Simulation summary

In experiments on unstrained YS (Fm-3m), the volume is 20.65 Å³/atom (diffraction). At the PET-OMat-S (machine-learned potential) level, rock-salt YS (space group Fm-3m) (+2% uniaxial strain along [110]) shows an atomic volume of 21.2 Å³ per atom. Experiment gives YC2 (I4/mmm) a volume of 13.95 Å³/atom (diffraction). At the DFT (PBEsol) level, tetragonal yttrium dicarbide shows an atomic volume of 13.5 Å³ per atom. At the PET-OMAD-S (machine-learned potential) level, Sr$_{2}$ClF$_{3}$ (space group Pn$\bar{3}$m, No. 224) shows an atomic volume of 19.4 Å³ per atom. At the DFT-LDA level, cubic magnesium germanide shows an atomic volume of 20.7 Å³ per atom. At the SevenNet-0 (machine-learned potential) level, sodium indate (space group R$\bar{3}$m, No. 166) (-2.25% uniaxial strain along [0001]) shows an atomic volume of 12.7 Å³ per atom. Experiment gives TiN (Fm-3m) a volume of 9.51 Å³/atom (diffraction). At the r2SCAN meta-GGA level, rock-salt titanium nitride shows an atomic volume of 9.5 Å³ per atom. In experiments on unstrained CdTe (F-43m), the volume is 34.01 Å³/atom (diffraction). At the DFT (PBE) level, zinc-blende CdTe (space group F-43m) (+2.4% biaxial strain in the (001) plane) shows an atomic volume of 36.9 Å³ per atom. Experimentally, YOF (R-3m) has a volume of 13.10 Å³/atom (diffraction). According to PET-MAD-S 1.6 (machine-learned potential), rhombohedral yttrium oxyfluoride (space group R$\bar{3}$m, No. 166) has an atomic volume of 13.2 Å³ per atom. According to r2SCAN meta-GGA, TaMoN$_{2}$ (space group P$\bar{6}$m2, No. 187) has an atomic volume of 10.4 Å³ per atom. According to PET-OMat-S (machine-learned potential), ScPt2Ga (space group Fm-3m) has an atomic volume of 16.5 Å³ per atom. In the lab, InTe (Fm-3m) at ambient pressure shows a volume of 29.22 Å³/atom (diffraction). At the DFT (PBEsol) level, rock-salt indium monotelluride (at 3 GPa) shows an atomic volume of 27.7 Å³ per atom. In the lab, unstrained MoP (P-6m2) shows a volume of 14.35 Å³/atom (diffraction). At the PET-OMAD-S (machine-learned potential) level, hexagonal molybdenum phosphide (-1.5% uniaxial strain along [11-20]) shows an atomic volume of 14.0 Å³ per atom. Experimentally, BaF2 (Fm-3m) has a volume of 19.86 Å³/atom (diffraction). At the RPBE level, cubic barium fluoride shows an atomic volume of 21.3 Å³ per atom. When NaPb3 (Pm-3m) is measured, the volume is 29.13 Å³/atom (diffraction). According to PET-OMAD-S (machine-learned potential), NaPb$_{3}$ (space group Pm$\bar{3}$m, No. 221) has an atomic volume of 28.6 Å³ per atom. At the SevenNet-l3i5 (machine-learned potential) level, PtCuAl$_{4}$ (space group I422, No. 97) shows an atomic volume of 15.5 Å³ per atom. At the DFT (PBEsol) level, NbVC$_{2}$ (space group P$\bar{6}$m2, No. 187) shows an atomic volume of 11.7 Å³ per atom. According to DFT (PBEsol), InB3P4 (space group P-43m) has an atomic volume of 14.6 Å³ per atom. At the DFT (PBEsol) level, ordered In$_{0.5}$Ga$_{0.5}$N (space group P$\bar{4}$m2, No. 115) (+1.2% uniaxial strain along [001]) shows an atomic volume of 13.3 Å³ per atom. According to DFT (PBEsol), ordered Ta$_{0.5}$Nb$_{0.5}$C (space group R$\bar{3}$m, No. 166) has an atomic volume of 11.0 Å³ per atom. According to r2SCAN meta-GGA, ordered Mg$_{0.5}$Zn$_{0.5}$Se (space group R$\bar{3}$m, No. 166) has an atomic volume of 19.6 Å³ per atom. According to rigid-ion Morse (force field), ordered Mg$_{0.5}$Zn$_{0.5}$O (space group P$\bar{4}$m2, No. 115) has an atomic volume of 11.9 Å³ per atom. According to DFT (PBEsol), GaBP2 (space group P-4m2) (+3% biaxial strain in the (001) plane) has an atomic volume of 16.1 Å³ per atom. In experiments on unstrained IrO2 (P42/mnm), the volume is 10.68 Å³/atom (diffraction). According to DFT (PBEsol), IrO2 (space group P42/mnm) (+1.6% biaxial strain in the (001) plane) has an atomic volume of 10.7 Å³ per atom. Experiment gives TiH2 (Fm-3m) at ambient pressure a volume of 7.42 Å³/atom (diffraction). At the DFT (PBEsol) level, δ-titanium hydride (space group Fm$\bar{3}$m, No. 225) (at 4.5 GPa) shows an atomic volume of 6.8 Å³ per atom.